Compound; Symmetry; experiment; Method; Remark; Result
pyrite-type NiS2; -; -; DFT-PBE; -; "c33 152 GPa; c44 56.3 GPa; c66 56.3 GPa"
SmCrO3; Pnma; -; RPBE; 4f moments left out; spin moment per Cr atom 2.31 Bohr magnetons
orthorhombic Ag2SO4; -; volume 13.40 Å³/atom (diffraction); BEEF-vdW; -; average volume per atom 14.9 Å3/atom
hcp Ti; -; volume 17.64 Å³/atom (diffraction); rev-vdW-DF2; -; average volume per atom 16.9 Å3/atom
monoclinic KInSe2; No. 15; -; r²SCAN+D4; -; formation energy from the elements -1.10 eV atom⁻¹
D022 TaPd3; I4/mmm; formation enthalpy -0.3742 eV/atom (direct synthesis calorimetry at 1473 K); r²SCAN+rVV10, corrected for spin-orbit coupling; -; formation energy from the elements -0.49 eV atom⁻¹
rock-salt NbC; No. 225; C44 150 GPa (rock salt, single crystal); revPBE; -; "c33 642 GPa; c44 168 GPa; c66 168 GPa"
rock-salt KBr; No. 225; bulk modulus 15.1 GPa (rock salt, single crystal, from stiffness constants); DFT (LDA); -; incompressibility 20 GPa